In the lab, unstrained SnS2 (CdI2 type (C6), P-3m1) shows a smallest direct gap of 2.88 eV (direct transition, optical absorption). At the HSE06+D3(BJ) level, berndtite (SnS2) (P-3m1) (-4.5% (0001) biaxial strain, out-of-plane dimension fixed) shows a calculated minimum vertical band gap of 2.828 eV. Experiment gives unstrained Ga2 Mg1 Se4 (defect chalcopyrite-like, tetragonal, I-4) a band gap of 2.96 eV (powder, 300 K, UV-Vis-NIR diffuse reflectance). At the r2SCAN level, tetragonal Ga2 Mg1 Se4 (I-42m) (at the lattice parameters of MgAl2Se4) shows a calculated minimum vertical band gap of 1.703 eV. According to DD-r2SCANH, rhombohedral Al4C3 (R-3m) (-3% biaxial strain in the (10-10) plane, other dimensions held) has a calculated minimum vertical band gap of 3.037 eV. At the r2SCAN+D3(BJ) level, tetragonal Hf1 O6 Sc1 Ta1 (P42nm) (uniaxially strained by +3% along [100]) shows a calculated minimum vertical band gap of 4.059 eV. At the HSE06 level, tetragonal Ag2 K1 Sb1 Se4 (I-42m) (remark: doubtful) shows a calculated minimum vertical band gap of 1.827 eV. According to MS0, monoclinic Br4 F4 Pb3 Sn1 (Cm) has a calculated minimum vertical band gap of 2.703 eV. At the HSE06 level, tetragonal Al1 Ga2 Sb3 (I-4m2) (uniaxially strained by +3.6% along [100]) shows a calculated minimum vertical band gap of 0.797 eV. At the HSE12 level, orthorhombic Al2 B2 Ga1 P5 (Imm2) shows a calculated minimum vertical band gap of 1.462 eV.